Simulation summary

formula, space group, case, method, remark, result, measured
PrMn2Ge2, "I4/mmm, No. 139", -, PBEsol+SOC, "doubtful: the run may have ended in a false, metastable or unconverged electronic or spin state", DOS near EF (about ±0.4 eV) 1.929 states/eV per atom; largest atomic spin magnetic moment 1.928 μB; max. abs. orbital moment on a single atom 2.112 μB, "ordered moment 3.23 μB (for Mn, 10 K, neutron diffraction)"
RbLi2BN2, "I4/mmm, No. 139", -, DFT (r2SCAN), -, calculated bandgap energy 3.92 eV, -
ordered K0.5Na0.5GeH3, "Pm, No. 6", -, PET-MAD-S 1.6 (machine-learned potential), doubtful: it relaxed to a cell whose proportions differ from the given one's by over 8%, B0 8 GPa, -
Ir2PdMg3, Cmmm, -, DFT (PBEsol), without LO-TO splitting, highest phonon wavenumber at q = 0 (without LO–TO splitting) 331 cm-1, -
Sr2Au4ZnAgAl4, C2/m, -, DFT (r2SCAN), -, shortest bond length from Al to its first coordination sphere 2.536 Å; longest center-to-vertex distance in the Al coordination polyhedron 2.848 Å, -
Mg2SrWO6, "C2/m, No. 12", -, PET-MAD-S 1.6 (machine-learned potential), -, lowest ω_opt(Γ) (< 0 if imaginary) -66.18 cm-1, -
ordered Ba0.5Sr0.5Ga2S2Se2, "C222, No. 21", P = 4 GPa, hybrid DFT (HSE06), doubtful: two programs disagree under PBEsol, cell length a 6.066 Å; average nearest-neighbor distance ⟨dNN⟩ 2.418 Å; average of the 4 shortest interatomic distances from the Ga site 2.339 Å, -
TiGa2Al, I4/mmm, -, hybrid DFT (HSE06), -, second-order elastic constant C13 51.77 GPa; second-order elastic constant C33 216.6 GPa; second-order elastic constant C44 88.10 GPa; ν_VRH 0.191; polycrystalline longitudinal sound velocity 6.328 km/s; S-wave velocity of the polycrystalline material 3.913 km/s, -
Ca2Pd2Ag, "C2/m, No. 12", -, DFT (r2SCAN), -, cell volume per atom 21.8 Å³ per atom, -
Sc2ZnAl3, Pmm2, -, DFT (PBEsol), without LO-TO splitting, highest phonon wavenumber at q = 0 (without LO–TO splitting) 391 cm-1, -
CaPdBr5, "C2/c, No. 15", -, vdW-DF2, doubtful: it relaxed to a cell whose proportions differ from the given one's by over 8%, cell volume per atom 32.3 Å³ per atom, -
InNbO4, "P2_1/c, No. 14", -, hybrid DFT (HSE06), -, calculated direct band gap 3.526 eV, -
BaSe2S, "P-42_1m, No. 113", -, HISS, -, B0 34 GPa, -
KNaCu2Se2, P-3m1, -1% biaxial strain in the (0001) plane, PET-OMAD-S+D3(BJ) (machine-learned potential), without LO-TO splitting, highest phonon wavenumber at q = 0 (without LO–TO splitting) 241 cm-1, -
V2CuS4, "Imm2, No. 44", P = 5 GPa, DFT (PBEsol), without LO-TO splitting, highest phonon wavenumber at q = 0 (without LO–TO splitting) 565 cm-1, -
SrCdO2, "P3_121, No. 152", using the SrZnO2 cell parameters, DFT (r2SCAN), -, calculated direct band gap 2.304 eV, -
Ba2MgSbO6, "Fm-3m, No. 225", -, hybrid DFT (HSE06), doubtful: it includes the strain energy of another functional's geometry, formation energy from the elements -2.19 eV/atom, -
Ca2CuZn3, R-3m, -, hybrid DFT (HSE06), without LO-TO splitting, highest phonon wavenumber at q = 0 (without LO–TO splitting) 201 cm-1, -
Ti6C3N2, C2/m, -, r²SCAN+SOC, -, calculated bandgap energy 0.00 eV, -
Li2CdSiSe2Te2, C2, -, SevenNet-0 (machine-learned potential), -, B0 27 GPa, -
Ti2SiO, "R3m, No. 160", -, r²SCAN+D3(BJ), -, cell volume per atom 12.0 Å³ per atom, -
ordered Hg0.6Zn0.4Se0.4Te0.6, "Imm2, No. 44", -, DFT (LDA), -, formation energy from the elements -0.30 eV/atom, -
InTe, "Fmm2, No. 42", -, r²SCAN+D4, -, calculated direct band gap 0.829 eV, "InTe (I4/mcm): band gap 0.22 eV (polycrystal, optical absorption)"
Sr2AuGe, "Amm2, No. 38", -, rev-vdW-DF2, -, DOS near EF (about ±0.2 eV) 0.764 states/eV per atom; mean Fermi velocity ⟨vF⟩ 3.218 10⁵ m/s, -
K2OsO2Br2Cl2, "Fmmm, No. 69", -, hybrid DFT (HSE06), doubtful: the cell and its end members may not have kept one structure, K2OsO2Cl4–K2OsO2Br4 mixing energy (I4/mmm endmembers as reference) 1.728 meV/atom, -
MgAg2, "C2/c, No. 15", -, DFT (r2SCAN), -, calculated bandgap energy 0.00 eV, -
LaAgInGa2, "Imm2, No. 44", -, hybrid DFT (HSE06), -, cell volume per atom 22.4 Å³ per atom, -
ordered Sc1.5Ga0.5YN3, "P-6m2, No. 187", -, r²SCAN+D3(BJ), -, mh* (harmonic average over directions) 0.377 m_0, -
Sn5C3Ge2, "I-4m2, No. 119", -, DFT (r2SCAN), -, cell volume per atom 20.5 Å³ per atom, -
GdTaO4, P2/c, +4.5% shear strain between [010] and [100], DFT (PBEsol), -, total magnetic moment per atom 1.17 μB/atom, "unstrained GdTaO4 (C2/c): saturation moment per atom 1.147 μB (powder, saturating magnetisation at 2 K and 9 T)"
GaBP2, "R3m, No. 160", -, MACE-MPA-0 (machine-learned potential), -, B0 95 GPa, -
V2TaSn, "Cmcm, No. 63", (001) in-plane biaxial strain of -0.75%, DFT (r2SCAN), -, cell length a 6.059 Å; b lattice parameter 9.294 Å; unit-cell edge length c 4.562 Å; density ρ 10.38 g/cm³; average nearest-neighbor distance ⟨dNN⟩ 2.653 Å; shortest bond length from Ta to its first coordination sphere 2.624 Å, -